{"formula": "GaAlAsSb", "sg": "Pmc21", "xc": "DFT-HSE06", "calculated electronic band gap [eV]": 0.9}
{"formula": "Ti2TaN3", "sg": "Immm", "xc": "MS-B86bl", "ΔHf [eV per atom]": -1.4}
{"formula": "MnCd3O4", "sg": "Pmmm", "case": "on the lattice of MgCd3O4", "xc": "DFT-HSE06", "highest spin moment of any atom [μ_B]": 4.480}
{"formula": "ScNiSn", "sg": "F-43m", "experimental value": "ScNiSn (Pnma): volume 18.03 Å³/atom (diffraction)", "xc": "DFT-HSE06", "average volume per atom [A^3/atom]": 19}